Calculated properties

Within optB88-vdW, L12 Ni3Sn in Pm-3m (+1% biaxial strain in the (001) plane) is found to have a volume of 13.1 Å³ per atom. Experiment gives unstrained Ni3Sn (Pm-3m) a volume of 13.03 Å³/atom (diffraction).
Within DFT-PBEsol, Cu2PtAg in #13 ((001) plane strained biaxially by +1%) is found to have a volume of 14.0 Å³ per atom.